First-principles data

MgSn₅O₆ in Pm, at 7.5 GPa / r²SCAN+D3(BJ) / volume 15.4 A^3/atom
W₃Ni in Pm-3m / DFT-PBEsol / volume 14.4 A^3/atom
NaTaO₃ in Amm2 / DFT-r2SCAN / volume 12.3 A^3/atom [experiment: NaTaO3 (Pnma): volume = 11.74 Å³/atom (diffraction)]
NaYAsBr in R3m / DFT-PBE / volume 28.0 A^3/atom
GaAl₃O₆ in R3, -1% uniaxial strain along [11-20] / DFT-PBEsol / volume 8.8 A^3/atom
Pb₅S₃Se₂ in R-3m / PET-OMAD-S (machine-learned potential) / volume 26.8 A^3/atom
lonsdaleite Ge, -0.8% biaxial strain in the (10-10) plane / GFN1-xTB (tight binding) / volume 24.1 A^3/atom [experiment: unstrained Ge (Fd-3m): volume = 22.63 Å³/atom (diffraction)]
SnGeSi₄N₈ in Pm, +2.4% uniaxial strain along [100] / GFN1-xTB (tight binding) / volume 11.9 A^3/atom
w-BN in P63mc, -1% biaxial strain in the (10-10) plane / GFN1-xTB (tight binding) / volume 5.8 A^3/atom [experiment: unstrained BN (F-43m): volume = 5.91 Å³/atom (diffraction)]
HfZrTi₂Si₄ in Pm, +1% biaxial strain in the (010) plane / DFT-PBEsol / volume 16.0 A^3/atom
Cu₂AlSb in Pmn2₁, -1.5% uniaxial strain along [001] / DFT-PBE / volume 17.0 A^3/atom
CoCuAl₂ in P4/mmm, at 8 GPa / DFT-PBE / volume 11.9 A^3/atom
SiSe2 in P3121, +0.5% biaxial strain in the (0001) plane / RPBE / volume 28.6 A^3/atom [experiment: unstrained SiSe2 (Ibam): volume = 28.25 Å³/atom (diffraction)]
Hf₂TiVO₈ in Cm, +2% biaxial strain in the (100) plane / DFT-r2SCAN / volume 13.3 A^3/atom
CuAu-I ordered InGaAs2 in P-4m2 / DFT (LDA) / volume 24.9 A^3/atom
Ge₃Si₃N₈ in P-6, -3% biaxial strain in the (0001) plane / DFT-PBEsol / volume 10.8 A^3/atom
Ag, +3.6% uniaxial strain along [110] / DFT (LDA) / volume 16.2 A^3/atom [experiment: unstrained Ag (Fm-3m): volume = 17.05 Å³/atom (293 K, diffraction)]
Fe₃Ga₃N₄Cl₄ in Imm2, +1.6% biaxial strain in the (001) plane / MACE-MPA-0 (machine-learned potential) / volume 15.4 A^3/atom
AlGaN2 in P3m1, -1% uniaxial strain along [1-100] / DFT (LDA) / volume 10.6 A^3/atom
defect chalcopyrite HgIn₂Te₄ in I-4 / DFT-r2SCAN / volume 36.3 A^3/atom [experiment: volume = 33.81 Å³/atom (diffraction)]
Sc₅AlN₆ in C2/m, +1% uniaxial strain along [100] / SevenNet-0+D3(BJ) (machine-learned potential) / volume 10.7 A^3/atom
Ag₃SbO₃ in R3c / MACE-MPA-0 (machine-learned potential) / volume 15.4 A^3/atom
AlB₃N₂As₂ in R3m / GFN1-xTB (tight binding) / volume 11.0 A^3/atom
LaScO₃ in P3m1, at 4.5 GPa / DFT-r2SCAN / volume 13.4 A^3/atom [experiment: LaScO3 (Pnma) at ambient pressure: volume = 13.31 Å³/atom (diffraction)]